[MACE-MPA-0 (machine-learned potential)] Nb4Ta2C3 (space group C2/m, #12), C2/m chemical order, 50% hetero-pairs (remark: without LO-TO splitting): top zone-centre optical mode = 606 cm-1
[Stillinger-Weber (force field)] zinc-blende ZnS (space group F-43m), -1.6% uniaxial strain along [001] (remark: without LO-TO splitting): top zone-centre optical mode = 476 cm-1 [experiment: unstrained ZnS (F-43m): highest zone-centre phonon 277.5 cm⁻¹ (16 K, Raman scattering)]
[DFT-PBE] cubic TiSrO3, +1% (110) biaxial strain (remark: without LO-TO splitting): top zone-centre optical mode = 506 cm-1 [experiment: unstrained TiSrO3 (cubic perovskite, Pm-3m): highest zone-centre phonon 544 cm⁻¹ (single crystal, 300 K, infrared ellipsometry)]
[PET-MAD-S 1.6 (machine-learned potential)] ScH2F (space group P4/mmm, #123) (remark: without LO-TO splitting): top zone-centre optical mode = 1396 cm-1
[DFT-PBE] WGe (space group P-6m2) (remark: without LO-TO splitting): top zone-centre optical mode = 271 cm-1
[SevenNet-0 (machine-learned potential)] AlCuAgRh (space group F-43m, #216) (remark: without LO-TO splitting): top zone-centre optical mode = 229 cm-1
[SevenNet-l3i5 (machine-learned potential)] RuZrSr2O6 (space group P4/mmm, #123) (remark: without LO-TO splitting): top zone-centre optical mode = 820 cm-1
[SevenNet-0 (machine-learned potential)] ordered MgS0.25Se0.25Te0.5 (space group Pm, #6) (remark: without LO-TO splitting): top zone-centre optical mode = 314 cm-1
[MACE-MPA-0 (machine-learned potential)] GaAl3Te4 (space group I-42m) (remark: without LO-TO splitting): top zone-centre optical mode = 293 cm-1
[GFN1-xTB (tight binding)] Ga2AlAs3 (space group Imm2), +3% uniaxial strain along [010] (remark: without LO-TO splitting): top zone-centre optical mode = 315 cm-1
[SevenNet-l3i5 (machine-learned potential)] PbFI, 2D sheet, strained -0.75% along both in-plane axes (remark: without LO-TO splitting): top zone-centre optical mode = 256 cm-1
[DFT-PBEsol] ordered PbZr0.5Ti0.5O3 (space group P4mm, #99) (remark: without LO-TO splitting): top zone-centre optical mode = 764 cm-1
[DFT-PBEsol] InBPAs (space group R3m, #160) (remark: without LO-TO splitting): top zone-centre optical mode = 711 cm-1
[DFT-PBEsol] Pd2BaSb2 (space group P4/mmm, #123), +1% (001) biaxial strain (remark: without LO-TO splitting): top zone-centre optical mode = 183 cm-1
[rev-vdW-DF2] HfTe2 (space group P-3m1, #164), uniaxial strain ∥ [0001]: -1.2% (remark: without LO-TO splitting): top zone-centre optical mode = 171 cm-1
[PET-OMat-S (machine-learned potential)] SnP3 (space group R-3m, #166), uniaxial strain ∥ [0001]: +3% (remark: without LO-TO splitting): top zone-centre optical mode = 399 cm-1